DFT results

| compound | space group | system | method | remark | result | measured |
|---|---|---|---|---|---|---|
| Hf₂Pt₂S₃Se₅ | P3m1 | - | HSE06+D3 | - | calculated min. direct gap 1.644 eV | - |
| Cu₄In₃Sn₃Sb₂ | R3m | - | DFT-PBEsol | - | volume per atom 21.5 Å³ per atom | - |
| MgGaAlS₃Se | Cc | - | MACE-MPA-0 (machine-learned potential) | - | vt (polycrystal) 2.545 km s⁻¹; Debye temperature from elastic wave velocities 294.2 K | - |
| Y2ScInN4 | Pmm2 | - | GW (G0W0 from HSE06) | - | calculated electronic band gap 1.89 eV | - |
| SnMgSSe | - | sheet, +2.25% biaxial strain in its plane | DFT-PBEsol | - | reciprocal of the direction-averaged inverse hole effective mass 1.210 mₑ; strain energy per atom 9.456 meV per atom; average in-plane stress σ2D (+ tensile, − compressive) 1.970 N/m | - |
| Ga5AsSb4 | I-4 | -0.75% biaxial strain in the (110) plane | DFT-r2SCAN | - | volume per atom 27.2 Å³ per atom | - |
| RhMn₃Ag₂ | Amm2 | - | PET-OMat-S (machine-learned potential) | not the ground state | bulk elastic modulus 94 GPa | - |
| beta-indium monoselenide | - | +2.4% [1-100]/[11-20] shear strain | HSE06+D3 | - | calculated min. direct gap 1.266 eV; strain energy per atom 1.293 meV per atom; shear stress τ 0.566 GPa | InSe (P63/mmc): band gap = 1.34 eV (as the energy of the lowest free exciton, at 17 K, by optical absorption, on a single crystal) |
| Ca₆STeSe₄ | C2/m | - | PET-MAD-S 1.6 (machine-learned potential) | - | volume per atom 26.7 Å³ per atom | - |
| HfSnPt₂S₈ | P2/m | - | rVV10 | - | density of states N(E) averaged over approximately EF ± 0.4 eV 0.200 states/eV per atom | - |
| Hf4ZrTiN4O6 | Cm | - | DFT-r2SCAN | - | median optical transition energy E_med 7.243 eV | - |
| Cu4ZnAl | C2/m | - | PET-OMAD-S (machine-learned potential) | - | lowest q = 0 optical phonon frequency ν_opt (minus sign if imaginary) 127.0 cm^-1 | - |